DFT results

[r²SCAN] Al2PSb in Pmc21, -1% biaxial strain in the (001) plane: theoretical direct gap E_g,dir = 1.177 eV
[DFT-LDA] Rb2SeF6 in Fm-3m: theoretical direct gap E_g,dir = 4.183 eV
[HSE] Al2B3P4Sb in R3m, no. 160: theoretical direct gap E_g,dir = 1.777 eV, directionally averaged hole effective mass (harmonic mean) = 0.337 m₀
[HSE] brownmillerite-type Sr2In2O5, +0.8% [100] uniaxial strain: theoretical direct gap E_g,dir = 2.288 eV
[DD-RSH-CAM] C2BrNO in P-1, no. 2: theoretical direct gap E_g,dir = 7.356 eV
[DD-r2SCANH] LaScF6 in Fm-3m, no. 225: theoretical direct gap E_g,dir = 12.76 eV
[HSE] BeCu2SiSe4 in I-42m, no. 121: theoretical direct gap E_g,dir = 1.761 eV
[GLLB-SC] Sr2HfS4 in I4/mmm: theoretical direct gap E_g,dir = 2.008 eV
[GW (G₀W₀@r2SCAN)] Bi3SbO2S4 in Cm, no. 8: theoretical direct gap E_g,dir = 2.219 eV
[HSE06+D3] AgNCO in Cmcm, no. 63, biaxially strained by +0.8% in the (010) plane (remark: doubtful: it relaxed to a cell whose proportions differ from the given one's by over 8%): theoretical direct gap E_g,dir = 3.756 eV, energy difference ΔE with respect to the unstrained lattice = -0.016 meV/atom, average of the two in-plane principal stresses (tension taken as positive) = 0.231 GPa
[HISS] Ba4SnSiSe8 in Pm, no. 6: theoretical direct gap E_g,dir = 2.887 eV
[DFT-LDA] Ca3Cu2Zn2P4 in P-3m1, no. 164, -3% [0001] uniaxial strain (remark: doubtful: the gap is so narrow that the bands may be crossed or inverted): theoretical direct gap E_g,dir = 0.102 eV
[sX-LDA] ScBa2TaO6 in Amm2, no. 38: theoretical direct gap E_g,dir = 2.666 eV; vs observed: ScBa2TaO6 (Fm-3m): band gap 4.66 eV (powder, diffuse reflectance)
[GGA-PBEsol] SnGe3O8 in Cmmm, no. 65: theoretical direct gap E_g,dir = 1.194 eV
[HSE] AuAlS2 in R-3m: theoretical direct gap E_g,dir = 3.075 eV, directionally averaged hole effective mass (harmonic mean) = 0.583 m₀
[GGA-PBEsol] wurtzite zinc telluride, [0001], [1-100] shear strain component = +3.38%: theoretical direct gap E_g,dir = 1.225 eV; vs observed: ZnTe (P63mc): band gap 2.3 eV (nanostructure, micro-photoluminescence of single nanowires at room temperature)
[HSE] α-zinc pyrovanadate, [010], [100] shear strain component = +2.25%: theoretical direct gap E_g,dir = 4.139 eV
[GW (G₀W₀@HSE06)] magnesium peroxide in Pa-3, no. 205, ε_biax = -3% in the (001) plane, all other strains zero: theoretical direct gap E_g,dir = 8.803 eV; vs observed: MgO2 (Pa-3): optical gap 4.41 eV (nanostructure, UV-Vis absorption)
[DD-RSH-CAM] K2TaBiO6 in Fm-3m, no. 225: theoretical direct gap E_g,dir = 3.386 eV
[DD-r2SCANH] Na3In3SeS5 in P31m, no. 157, under 1.5 GPa pressure: theoretical direct gap E_g,dir = 3.637 eV
[DD-PBE0] RbLiCdSe2 in I-4m2, no. 119: theoretical direct gap E_g,dir = 2.686 eV
[RS-DDH] Zn6SeSTe4 in I222, no. 23, biaxially strained by -1.6% in the (010) plane: theoretical direct gap E_g,dir = 1.059 eV
[DD-RSH-CAM] SrLa2SnO6 in R-3, no. 148, -3% [11-20] uniaxial strain: theoretical direct gap E_g,dir = 7.199 eV
[DFT-LDA] Zn2TeSe in Cm, +1.6% biaxial strain in the (001) plane: theoretical direct gap E_g,dir = 0.938 eV; vs observed: unstrained ZnSe0.5Te0.5 (alloy, F-43m): band gap 2.3 eV